Simulation summary

alpha-germanium telluride (R3m, No. 160), under an applied pressure of 6 GPa
functional: GGA-PBEsol
volume: 23.6 Å³ per atom
measured: GeTe (Fm-3m) at ambient pressure: volume = 27.16 Å³/atom (diffraction)

Nb2Zr2N3 (I4/mmm)
functional: PET-OMat-S (machine-learned potential)
volume: 12.9 Å³ per atom

TiRuPtSi2 (I-4m2, No. 119)
functional: PET-OMat-S (machine-learned potential)
volume: 15.4 Å³ per atom

Cd4ZnSe5 (I-4m2), -0.8% uniaxial strain along [001]
functional: Stillinger-Weber (force field)
volume: 26.5 Å³ per atom

L11 PtCu, +0.5% biaxial strain parallel to (0001)
functional: DFT-LDA
volume: 13.2 Å³ per atom

GaAl4PAs4 (R3m), +1% biaxial strain in the (0001) plane
functional: GGA-PBE
volume: 23.3 Å³ per atom

YFe5 (P6/mmm), -1% biaxial strain in the (0001) plane
functional: GGA-PBEsol
volume: 13.2 Å³ per atom
measured: unstrained YFe5 (P6/mmm): volume = 13.90 Å³/atom (diffraction)

TiGeSi2N4O2 (P1, No. 1), -1% [010] uniaxial strain
functional: PET-OMAD-S (machine-learned potential)
volume: 13.4 Å³ per atom

MnNiSe2 (P-3m1, No. 164)
functional: MACE-MPA-0 (machine-learned potential)
volume: 17.4 Å³ per atom

NiSi2 (Fm-3m), -0.75% biaxial strain in the (001) plane
functional: GFN1-xTB (tight binding)
volume: 15.0 Å³ per atom
measured: unstrained NiSi2 (Fm-3m): volume = 13.17 Å³/atom (diffraction)

Hf3Zr3O2 (C2), -2% biaxial strain in the (001) plane
functional: GGA-PBEsol
volume: 16.6 Å³ per atom

GaAl2P3 (Imm2)
functional: GFN1-xTB (tight binding)
volume: 21.7 Å³ per atom

SnSSe (R3m), -1.6% uniaxial strain along [1-100]
functional: SevenNet-0 (machine-learned potential)
volume: 26.1 Å³ per atom

EuZrO2Cl2 (P4mm)
functional: MACE-MPA-0 (machine-learned potential)
volume: 18.1 Å³ per atom

NaO4I (I41/a, No. 88), +2.4% [110] uniaxial strain
functional: CHGNet 0.3.0 (machine-learned potential)
volume: 14.5 Å³ per atom
measured: unstrained NaO4I (I41/a): volume = 14.18 Å³/atom (diffraction)

InAlO3 (R3c, No. 161), +0.5% biaxial strain parallel to (10-10)
functional: GGA-PBE
volume: 10.6 Å³ per atom